DFT results

At the r2SCAN+rVV10 level, vacancy-ordered double perovskite Cs2TeBr6 (Fm-3m) shows a slope of Eg versus pressure of -146 meV/GPa, a calculated bandgap volume deformation potential αV of 2.26 eV, a calculated direct-gap volume deformation potential aV of 1.33 eV and a bulk modulus (K) of 15.4 GPa. Experimentally, it has a bulk modulus of 14 GPa (powder, synchrotron X-ray diffraction to 10.3 GPa in neon).